DFT results

Compound & Symmetry & Case & Method & Remark & Result & observed \\
\hline
D019 Ni$_3$Sn & - & (0001) in-plane biaxial strain of +0.8% & PET-OMAD-S (machine-learned potential) & - & cell volume per atom 12.5 Å^3/atom & unstrained Ni3Sn (P63/mmc): volume 12.89 Å³/atom (diffraction) \\
hexagonal intermetallic TiCd$_2$ & P6/mmm & - & MACE-MPA-0 (machine-learned potential) & - & formation energy per atom 0.08 eV per atom & - \\
tetragonal Sr2MnWO6 & I4/m & - & HSE06 & not the ground state & cell volume per atom 12.9 Å^3/atom & Sr2MnWO6 (P21/c): volume 12.92 Å³/atom (diffraction) \\
B5N2P2Sb & R3m & - & r2SCAN+SOC & - & cell volume per atom 10.6 Å^3/atom & - \\
triclinic ZnInGaSeS$_2$Te & P1 & - & WC & - & reciprocal of the direction-averaged inverse hole effective mass 0.269 m_e; mixing enthalpy with respect to P1 ZnInGaSe$_3$Te and P1 ZnInGaS$_3$Te 1.138 meV per atom & - \\
orthorhombic BSeCl & Amm2 & under uniaxial strain of +2% in the [010] direction & HSE06+D3 & - & distance from selenium to the furthest atom in its first coordination sphere 1.961 angstrom; mean transverse strain ε$_{trans}$ -0.062 % & - \\
hexagonal cesium beryllium phosphide (CsBeP) & P$\bar{6}$m2 & - & r2SCAN0 & - & calculated band gap E$_g$ 2.31 eV & - \\
Mg2Mn5STe6 & R3m & on the lattice of Mg2Zn5STe6 & r2SCAN & without LO-TO splitting & ω$_{max}$(Γ) 398 cm⁻¹ & - \\
tetragonal intermetallic V$_3$W$_2$Al & P4/mmm & - & BEEF-vdW & - & cell volume per atom 14.6 Å^3/atom & - \\
fluorite CdF2 & Fm-3m & - & HSE06 & - & calculated band gap E$_g$ 5.14 eV & band gap 8.0 eV (approximate) \\
tetragonal potassium scandium hydride (K$_2$ScH$_5$) & P4/mmm & - & vdW-DF3-opt1 & - & reciprocal of the direction-averaged inverse hole effective mass 2.597 m_e; shear modulus (VRH average) 9.67 GPa; isotropic Young's modulus in the Voigt–Reuss–Hill (VRH) scheme 24.19 GPa; elastic constant C$_{11}$ 31.23 GPa; elastic constant C$_{12}$ 2.33 GPa & - \\
AlB2-type VB2 & P6/mmm & - & r2SCAN & - & c-axis resistivity scaling figure of merit (ρ$_{0λ}$) 6.166 10⁻¹⁶ Ω m² & - \\
rhombohedral PbAs$_2$S$_4$ & R$\bar{3}$m & - & rVV10 & - & elastic constant C$_{13}$ 25.86 GPa; elastic constant C$_{33}$ 53.01 GPa; elastic constant C$_{44}$ 24.90 GPa; ν$_H$ 0.298 & - \\
cubic magnesium zinc telluride (MgZn$_3$Te$_4$) & P$\bar{4}$3m & (110) in-plane biaxial strain of -3% & PBEsol & doubtful & mean electronic dielectric constant ε$_∞$ 8.136; directionally averaged long-wavelength refractive index 2.852 & - \\
tetragonal SnGe$_2$SiTe$_8$ & P$\bar{4}$ & - & PBEsol & - & reciprocal of the direction-averaged inverse hole effective mass 0.384 m_e; shear modulus (VRH average) 5.40 GPa; isotropic Young's modulus in the Voigt–Reuss–Hill (VRH) scheme 14.31 GPa; elastic constant C$_{11}$ 25.26 GPa; elastic constant C$_{12}$ 0.52 GPa & - \\
B8 BaO & - & - & GW (G₀W₀@HSE06) & - & calculated band gap E$_g$ 4.12 eV & BaO (rocksalt, Fm-3m): band gap 4.0 eV \\